* C6H6N2O4S (Cc), at 3 GPa: M06-HF calculated smallest valence-to-conduction band gap at the same k-point 9.118 eV
* post-aragonite CaCO3 (Pmmn), at 8 GPa: HSE06 calculated smallest valence-to-conduction band gap at the same k-point 6.458 eV
* tetragonal CsPbBr3, [100] axis strained uniaxially by -3%: rSCAN calculated smallest valence-to-conduction band gap at the same k-point 2.203 eV
* Ag2Zn2AlGaS6 (P1): HSE06 calculated smallest valence-to-conduction band gap at the same k-point 2.194 eV, polycrystalline shear modulus in the Voigt-Reuss-Hill approximation 26.55 GPa, Young's modulus E in the Hill approximation 70.49 GPa, Poisson's ratio (Hill) 0.327, speed of sound (longitudinal, polycrystalline) 4.976 km/s, shear sound speed (polycrystalline) 2.521 km/s
* HfZr2S3Se3 (R3), -0.5% uniaxial strain along [11-20]: r2SCAN calculated smallest valence-to-conduction band gap at the same k-point 1.583 eV
* triclinic C15H26O3S (P1), under 1 GPa pressure: GW (G0W0 from HSE06) (remark: doubtful: the cell may not be fully relaxed) calculated smallest valence-to-conduction band gap at the same k-point 7.500 eV
* orthorhombic BaTi2O5 (Pnma), (100) plane strained biaxially by +0.75%: HSE06 calculated smallest valence-to-conduction band gap at the same k-point 4.688 eV
* tetragonal CaWO4 (I4_1/a): HSE06 calculated smallest valence-to-conduction band gap at the same k-point 5.594 eV, median optical excitation energy 10.08 eV
* C12H18Cd2Cl4N6S2 (P-1): HSE06+D3 calculated smallest valence-to-conduction band gap at the same k-point 4.378 eV
* monoclinic Rb2Ag2HfTe4 (C2/m), biaxially strained by +2% in the (001) plane, cell otherwise fixed: ωB97X calculated smallest valence-to-conduction band gap at the same k-point 4.995 eV
* SrHgGeSe4 (Ama2), at 2 GPa: HSE06 calculated smallest valence-to-conduction band gap at the same k-point 1.958 eV [observed: SrHgGeSe4 (Ama2) at ambient pressure: band gap 2.42 eV (powder)]
* triclinic C10H20MgO12 (P-1): HSE06+D3(BJ) calculated smallest valence-to-conduction band gap at the same k-point 4.259 eV